Calculated properties

Zr3In (space group Pm-3m) | r2SCAN | D_calc: 7.24 g/cm³ | ΔE vs. competing phases: -42 meV atom⁻¹ | E_coh per atom: 5.16 eV atom⁻¹ | density of states at the Fermi energy: 0.70 per eV per atom
Sr2Nb5O9 (space group P4/mmm) | r2SCAN | D_calc: 6.27 g/cm³ | ΔE vs. competing phases: 17 meV atom⁻¹ | E_coh per atom: 6.60 eV atom⁻¹ | density of states at the Fermi energy: 0.15 per eV per atom
Rb4CuSi2O7 (space group P-1) | r²SCAN+U | shear elastic modulus: 17 GPa | elastic modulus: 45 GPa
trigonal Na4Ti5O12 | the RPA on the volume (on PBEsol's orbitals) | V_0 (RPA): 11.16 Å3/atom [experiment: Na4Ti5O12 (P3): volume = 11.15 Å³/atom (295 K, diffraction)]
ScAlO3 perovskite (space group Pnma) | r2SCAN | net spin moment: 0.0 μB per atom
ScCoNiSn (space group F-43m) | r2SCAN | net spin moment: 0.5 μB per atom
RhSbTe (space group P213) | r²SCAN+D4 | formation energy per atom: -0.6 eV atom⁻¹
CuPS (space group Pnma) | r2SCAN | D_calc: 4.05 g/cm³ | ΔE vs. competing phases: 3 meV atom⁻¹ | E_coh per atom: 3.71 eV atom⁻¹
K2Ta3Cl9 (space group C2/m) | r2SCAN | formation energy per atom: -1.8 eV atom⁻¹
RbAlP (space group P-3m1) | r2SCAN | net spin moment: 0.0 μB per atom
BaMnSnS4 (space group Fdd2) | r²SCAN+rVV10 | formation energy per atom: -1.3 eV atom⁻¹
KPN2 (space group I-42d) | AFQMC on cohesion (with the RPA's size correction) | AFQMC cohesive energy: 4.182 eV atom⁻¹ | relative correlation contribution to the cohesive energy: 52 %